MoReS3Te [P3m1, No. 156] by PBE+D3(BJ) => average DOS within approximately ±0.2 eV of the Fermi level 0.360 states/eV per atom
Hf3Mo3CN5 [P2/m] by PBE => cell volume per atom 11.2 Å³/atom
AgCu5Sn2 [Pm, No. 6], under biaxial strain of +2% in the (010) plane by optB88-vdW => average DOS within approximately ±0.2 eV of the Fermi level 0.277 states/eV per atom
Hf3TiSe8, sheet, -0.5% uniaxial strain in its plane, at right angles to a shortest lattice vector by PBE (remark: doubtful: the gap is so narrow that the bands may be inverted) => harmonic average of the effective mass of holes over crystal directions 0.146 m_e
hexagonal dilithium peroxide [P63/mmc, No. 194], +1.6% [11-20] uniaxial strain by PBE+D3(BJ) => calculated VBM–CBM gap 2.06 eV; vs observed: unstrained LiO (P63/mmc): optical gap 3.0 eV (powder, 295 K, UV/Vis diffuse reflectance)
InGa2Al2P5 [Imm2], -3.6% biaxial strain in the (010) plane by vdW-DF-cx => cell volume per atom 20.8 Å³/atom
Nb2MoS6, two-dimensional crystal by PBEsol (remark: doubtful: the gap is so narrow that the bands may be crossed or inverted) => calculated lowest direct bandgap 0.201 eV
YTaO4 (yttrium orthotantalate) [Cmc21, No. 36], 10 GPa by r2SCAN => cell volume per atom 12.2 Å³/atom; vs observed: YTaO4 (P2/c) at ambient pressure: volume 12.22 Å³/atom (diffraction)
cubic strontium difluoride, under biaxial strain of +0.8% in the (110) plane by PBEsol => calculated density 4.310 g/cm³, average distance from each atom to its closest neighbor 2.497 Å, shortest F–neighbor distance in the first coordination shell 2.497 Å, maximum first-shell bond length around fluorine 2.513 Å, out-of-plane strain ε⊥ for the (110) orientation -0.685 %; vs observed: unstrained SrF2 (fluorite, Fm-3m): density 4.24 g/cm³
VSnS2Se2, two-dimensional crystal, +1.5% in-plane uniaxial strain perpendicular to the shortest lattice vector by AM05 => calculated VBM–CBM gap 0.00 eV
YNiGa4 [Cmcm, No. 63] by PBE => total magnetic moment per atom 0.00 μB per atom
BaIn2Si2 [P4mm, No. 99] by PBEsol => calculated density 4.552 g/cm³, average distance from each atom to its closest neighbor 2.853 Å, cell length a 4.469 Å, c 7.730 Å, mean Ba-site bond distance (CN = 9) 3.489 Å
RbPbI2Br [Pmmm, No. 47], 4 GPa by PBE+D3(BJ) => cell volume per atom 36.5 Å³/atom
HfO2 (hafnium dioxide) [Pca21, No. 29], under biaxial strain of +1% in the (001) plane by PBEsol => average electron effective mass 1.79 m_e
Sr2HfMnO6 [P4/mmm, No. 123], uniaxially strained by -3% along [001], zero transverse strain by PET-OMat-S (machine-learned potential) (remark: not the ground state) => total energy per atom referenced to zero strain 12.48 meV per atom, uniaxial stress σ (positive in tension) -10.76 GPa
Mn4GaAlC2 [P-6m2] by SevenNet-0 (machine-learned potential) => elastic modulus C44 52.88 GPa
ordered CdS0.5Se0.25Te0.25 [Cm, No. 8] by SevenNet-0 (machine-learned potential) => lowest Γ-point phonon frequency excluding acoustic modes (imaginary reported as negative) 34.89 1/cm
Zr5VC4 [P-3m1, No. 164] by LAK (remark: doubtful: it includes the strain energy of another functional's geometry) => formation energy from the elements -0.63 eV per atom
RbKMg2F6 [Fm-3m] by SevenNet-l3i5 (machine-learned potential) => longitudinal acoustic velocity (polycrystalline average) 5.878 km/s, aggregate shear-wave velocity VS 3.462 km/s, Debye temperature from elastic wave velocities 477.2 K
ordered Sn0.5Si0.25Ge0.25S2 [Imm2, No. 44] by PBEsol => cell volume per atom 20.9 Å³/atom
BaAl2TiO6 [R32, No. 155], 4 GPa by PBE => cell length a 5.289 Å, c 13.32 Å, calculated density 5.174 g/cm³, average distance from each atom to its closest neighbor 1.929 Å, mean Ti-site bond distance (CN = 3) 1.910 Å
Sc2InN3 [I4/mmm, No. 139] by PBE => lowest Γ-point phonon frequency excluding acoustic modes (imaginary reported as negative) 130.8 1/cm
InS (indium(II) sulfide), two-dimensional crystal by LDA => ionisation energy 5.92 eV
Ba2TiTaO6 [P4/mmm, No. 123] by LDA => average DOS within approximately ±0.2 eV of the Fermi level 0.226 states/eV per atom
B2NP [Cmm2, No. 35] by HSE06@PBE => calculated lowest direct bandgap 1.929 eV
CdSnS2 [R3m], +1.5% uniaxial strain along [1-100] by PBE0@PBE => calculated lowest direct bandgap 1.121 eV
ScYLu2O6 [R32, No. 155], 12 GPa by PBE => cell volume per atom 12.9 Å³/atom
SiPb [I-4m2, No. 119] by PBEsol => formation energy from the elements 0.50 eV per atom
ordered ZnSe0.5Te0.5 [R3m, No. 160] by PBEsol => calculated VBM–CBM gap 0.43 eV; vs observed: ZnSe0.5Te0.5 (alloy, F-43m): band gap 2.12 eV
MgSn5O6 [P4mm, No. 99] by rev-vdW-DF2 => average electron effective mass 0.40 m_e
Se5S [P1, No. 1], -1% [001] uniaxial strain by rev-vdW-DF2 => cell volume per atom 24.8 Å³/atom
ordered Cd0.5Hg0.5S0.5Te0.5 [P3m1, No. 156], under biaxial strain of -1.5% in the (0001) plane by PBE => cell volume per atom 31.0 Å³/atom